First-principles data

According to DFT-LDA, the (100) surface of lautite (CuAsS) [Pnma] (16.9 Å film) (remark: doubtful: it includes the strain energy of another functional's geometry) has a surface energy of 0.7 J m⁻².

At the r2SCAN meta-GGA level, Al4P3Sb [Amm2] shows a lattice parameter a of 3.991 Å, a lattice constant b of 7.997 Å and a cell length c of 11.30 Å.

At the DFT (PBEsol) level, a (100)-oriented surface of monoclinic Ga2O3 (film thickness 17.9 Å) shows a conduction band minimum below the vacuum level of 4.9 eV. Experimentally, it has an electron affinity of 4 eV (single crystal, (100) face, photoemission spectroscopy).

At the MACE-MPA-0+D3(BJ) (machine-learned potential) level, 3R-WS2 [R3m] shows a V/N of 18 A^3/atom. In experiments on it, the volume is 17.74 Å³/atom (diffraction).

According to DFT (PBEsol), a (010)-oriented surface of NbW3Ti2C6 [C2/m] (film thickness 9.2 Å) has a mean nearest-neighbour (NN) spacing of 2.102 Å, a vertical distance between the film's topmost and bottommost nuclei of 7.801 Å and a minimum atomic pair distance r_min of 2.023 Å.

According to PET-MAD-S 1.6 (machine-learned potential), a neutral vacant Si site (Va_Si) (site 2 of 5) in SnSi5 [P-3m1] (36-atom simulation cell, Si-rich chemical potentials) has an energy of formation of 2.0 eV.

At the DFT (PBEsol) level, a sheet of ZnIn2S4 (remark: doubtful) shows a vacuum work function of 6.6 eV.

According to LAK, In4NAs2Sb [Pmm2] has a density of states within about 0.4 eV of the Fermi energy of 0.102 states/eV per atom.

At the DFT (PBE) level, a neutral native S interstitial (S_i) in Sn4S7Se [R3m] (24-atom simulation cell, with respect to the elemental phases) shows an energy of formation of 1.2 eV.

According to rSCAN, cubic antiperovskite Ca3NBi (remark: doubtful: it includes the strain energy of another functional's geometry) has an E_f of -1.2 eV/atom.

At the DFT (PBEsol) level, NaH3SO5 [Cc] shows a lattice parameter a of 7.743 Å, a lattice constant b of 7.752 Å, a cell length c of 7.938 Å and a conventional unit-cell parameter β of 115.2 °. Experiment gives NaH3SO5 (Cc) a = 7.799, b = 7.79, c = 8.23 Å (on the paper's own axes).

At the DFT (PBE) level, a (010)-oriented surface of PdNiGeSi [P21/m] (film thickness 5.2 Å) shows a vacuum work function of 4.3 eV.